InAgGeSe₄ [I4̄], [001] axis strained uniaxially by +1.5% | DFT-r2SCAN | lowest optical phonon at the zone centre (negative if imaginary): 46.16 cm⁻¹
Cs2MgH4 [I4/mmm], -2.4% biaxial strain in the (100) plane | mTASK | calculated smallest direct gap: 6.983 eV
ThK₂Cl₄IBr [Cm] | DFT-HSE06 | calculated band gap: 5.48 eV
Hf4C3N [Cmmm] | MACE-MPA-0 (machine-learned potential) (remark: without LO-TO splitting) | highest zone-center phonon frequency: 677 cm-1
GeSe [R3̄m] | r²SCAN+rVV10 | volume: 23.7 Å³/atom; vs measured: GeSe (Pnma): volume = 22.57 Å³/atom (diffraction)
GaScO3 [R3c] | GW (G0W0@r²SCAN) | calculated smallest direct gap: 6.014 eV
NiRuSc₂ [P4/mmm] | WC (remark: doubtful) | mean Fermi velocity: 3.848 10⁵ m/s
AlAgMo₃Nb₃ [Pmm2] | DFT-PBEsol (remark: doubtful) | electron-phonon coupling constant λ: 1.171 | electrons' mean free path at 300 K: 1.241 nm
LiRbGeF₆ [P312], strained +3.6% in shear between [0001] and [11̄00] | DFT-PBEsol | static dielectric constant: 5.3
CuZnBa₂P₂ [P6̄m2] | HISS | net magnetic moment: 0.12 μB/atom
SnInCu₆ [P6̄m2] | DFT-PBEsol | formation energy: -0.01 eV/atom
In₂Ag₂Sb [P3̄m1] | WC | calculated band gap: 0.00 eV
AlInSb₂ [P3m1], ε_biax = +1.5% in the (112̄0) plane | DFT-HSE06 | calculated band gap: 0.67 eV
MoCr₃Nb₂ [R3̄m], ε_biax = +0.5% in the (0001) plane | r²SCAN+SOC | density of states within about 0.2 eV of the Fermi level: 1.078 states/eV per atom | energy relative to the unstrained cell: 0.721 meV/atom | mean in-plane stress, positive in tension: 1.416 GPa
Be2Ge2PBiAs2 [C2] | r²SCAN+D3(BJ) | formation energy: -0.10 eV/atom
PdB [P4/nmm] | DFT-HSE06 | volume: 11.0 Å³/atom
ZrTiPd [Cmcm] | DFT-r2SCAN | volume: 18.1 Å³/atom
InCoO₄ [P2₁/c] | DFT-HSE06 | volume: 10.2 Å³/atom
B1 AlN, [111] axis strained uniaxially by -1.6% | PET-OMAD-S (machine-learned potential) | volume: 8.2 Å³/atom; vs measured: unstrained AlN (P63mc): volume = 10.43 Å³/atom (diffraction)
CaAs₂N₄ [Cc] | BEEF-vdW | calculated band gap: 1.90 eV
Zn₂Si₂AsP₃ [C2] | DFT-r2SCAN | density: 3.774 g/cm³ | mean distance to the nearest neighbour: 2.295 Å | lattice constant a: 11.87 Å | lattice constant b: 5.424 Å | lattice constant c: 5.442 Å | β of the conventional cell: 117.0 °
Cu3Zn2Sb [P-3m1] | DFT-HSE06 | formation energy: 0.04 eV/atom
Al₂Se₅ [I4/m], ε_biax = +0.5% in the (001) plane | DFT-r2SCAN (remark: without LO-TO splitting) | highest zone-center phonon frequency: 416 cm-1
Ga₅InP₆ [R3] | revM11 | calculated band gap: 6.30 eV